formula; symmetry; system; functional; remark; result; experiment
ordered Ge0.75Si0.25(10-10) surface; P6_3mc; 7.0 Å thick hydrogen-passivated film; r2SCAN+rVV10; -; ionization energy 4.75 eV; -
ordered Hf0.5Ti0.5Sb0.5P0.5; P6_3mc; C at the P position, 1-in-8 replacement; MACE-MPA-0 (machine-learned potential); -; substitution energy 1.45 eV; -
ordered PbS0.5Se0.5(110) surface; P4/mmm; 12.0 Å thick layer; MS2; -; ionization energy 4.54 eV; -
CuPt-ordered In0.5Ga0.5Sb(11-20) surface; -; 4.5 Å thick layer; PBE+D3; -; ionization energy 4.89 eV; -
Ti3O5 (trititanium pentoxide); -; (001) slab, ca. 10 Å thick, outermost titanium exchanged for tungsten; r²SCAN; -; work function 4.42 eV; -
ordered Na0.5Li0.5TaO2; P-3m1; neutral Na on the Li site, -0.8% biaxial strain in the (0001) plane, 32-atom supercell; GGA-PBE; -; "mean outward shift of the defect site's first shell of neighbours 0.074 Å; largest shift of a host atom 0.077 Å"; -
AlN (aluminum nitride); -; neutral N monovacancy, supercell of 36 atoms; GGA-PBE; -; "mean outward shift of the defect site's first shell of neighbours -0.024 Å; largest shift of a host atom 0.031 Å"; -
W; Im-3m; (110) surface, 11.2 Å film; SevenNet-0 (machine-learned potential); -; surface energy 3.42 J/m²; W (Im-3m): mean surface energy 2.9 J/m² (crystal-vapour)
W2Mo5; C2/m; -; PET-OMAD-S (machine-learned potential); -; "shear modulus (Hill average) 100.2 GPa; Young's modulus (Hill average) 267.6 GPa"; -
MgI2 (magnesium iodide); -; atomically thin sheet; GGA-PBE; -; ionization energy 6.46 eV; -
ordered GaTe0.5Se0.5; P3m1; atomically thin sheet, 3-layer-thick film; PBE0@PBE; doubtful; electron affinity 4.27 eV; -
ordered PtS0.5Se1.5; P3m1; Cl at the S position, 1-in-4 replacement; PBE+D3(BJ); -; "lattice constant a 3.731 Å; lattice constant c 9.675 Å; mean distance from the doped site to its 3 nearest neighbours 2.593 Å; change in volume per atom 1.795 %"; -
ordered CrP0.5As0.5(100) surface; Pmn2_1; 9.3 Å thick layer; PW91; doubtful; density of states within about 0.2 eV of the Fermi level 0.984 states/eV per atom; -
CdS; R3m; In substituting for Cd, under -0.75% of biaxial strain in the (111) plane, 1 in 16; r²SCAN; -; substitution energy 0.97 eV; -
H6AlO4Cl; C2/c; I substituting for Cl, 1 in 4; RPBE; -; "calculated widest gap near the Fermi level 5.122 eV; calculated gap between filled and empty levels 5.122 eV"; -
ordered In0.25Ga0.75Te0.25Se0.75; P3m1; -; PBE+D3(BJ); -; "lattice constant a 3.910 Å; lattice constant c 16.29 Å"; -
Mg2Cd3ZnTe6; P2; Ga at the Cd position (site 1 of 2), 1-in-6 replacement; GGA-PBE; -; "lattice constant a 6.541 Å; lattice constant b 6.528 Å; lattice constant c 10.23 Å; mean distance from the doped site to its 4 nearest neighbours 2.827 Å; change in volume per atom 0.010 %"; -
WSeTe; -; Nb substituting for W in a sheet, 1 in 12; r²SCAN; -; "lattice constant a 3.443 Å; lattice constant b 5.939 Å; height between the outermost atoms 3.799 Å; mean distance from the doped site to its 6 nearest neighbours 2.679 Å; change in area per atom 0.550 %"; -
Au; Im-3m; -; EAM (force field); -; volume 16.7 Å³ per atom; Au (Fm-3m): volume 16.88 Å³/atom (293 K, diffraction)
CdPSe3; R-3; atomically thin sheet, 1-layer; rev-vdW-DF2; -; ionization energy 5.79 eV; -
Hf2ZrS6; C2/m; -; PBE+D3(BJ); -; formation energy -1.68 eV per atom; -
BaCu2As2; -; (101) slab, ~8 Å thick, indexed on the ordered crystal's axes, outermost As replaced by Sb; optB88-vdW; -; work function 4.76 eV; -
ordered CaBe2As1.5P0.5; P1; Si at the As position (site 2 of 3), 1-in-15 replacement; r²SCAN; doubtful; substitution energy 2.26 eV; -
ZrO2 (zirconium oxide); C2/m; (100) facet, 19.0 Å thick layer; DFT-LDA; doubtful: it includes the strain energy of another functional's geometry; surface energy 1.08 J/m²; ZrO2 (amorphous): mean surface energy 0.5 J/m² (surface in air, drop solution calorimetry)
tetragonal bismuthyl chloride; -; -; PBE+D3(BJ); -; formation energy -1.39 eV per atom; formation enthalpy -87.3 kcal/mol (298 K)
α-germanium monoselenide; Pnma; atomically thin sheet, 1-layer; rev-vdW-DF2; doubtful; cleavage energy 0.46 J/m²; -
ordered GeS0.5Se0.5; P2_1/m; atomically thin sheet, 3-layer-thick film; HSE06@PBE; -; ionization energy 5.02 eV; GeS0.5Se0.5 (alloy, Pnma): ionisation energy 5.6 eV (XPS)
NbMo3S8; Pmm2; Bi at the Mo position (site 1 of 3), 1-in-6 replacement; PBE+D3(BJ); -; density of states within about 0.4 eV of the Fermi level 0.390 states/eV per atom; -
chalcopyrite AGS; -; -; GGA-PBE; -; calculated band gap 0.93 eV; band gap 2.7 eV
ordered Mg0.6Cd0.4O(010) surface; Immm; 4.4 Å thick layer; r2SCAN+D3(BJ)-ATM; -; surface energy 1.00 J/m²; -
ordered Mg0.25Cd0.25Zn0.5S(11-20) surface; P3m1; 9.8 Å thick layer; HSE06@PBE; -; ionization energy 6.72 eV; -
BN (boron nitride); Fmm2; atomically thin sheet, 5-layer-thick film; HSE06@PBE; -; ionization energy 6.68 eV; -